First-principles data

NH4Cl phase III; PBE; polycrystalline shear modulus G: 11.4 GPa; isotropic Young's modulus: 29.1 GPa; orientation-averaged Poisson's ratio: 0.280; elastic constant C11: 42.8 GPa; elastic constant C12: 11.8 GPa; elastic constant C13: 11.8 GPa
rock-salt EuS; HSEsol; polycrystalline shear modulus G: 39.3 GPa; isotropic Young's modulus: 95.0 GPa; orientation-averaged Poisson's ratio: 0.210; elastic constant C11: 136 GPa; elastic constant C12: 13.7 GPa; elastic constant C13: 13.7 GPa; vs experimental value: C11 130 GPa (ultrasonic velocity), C12 11 GPa (cubic, 77 K)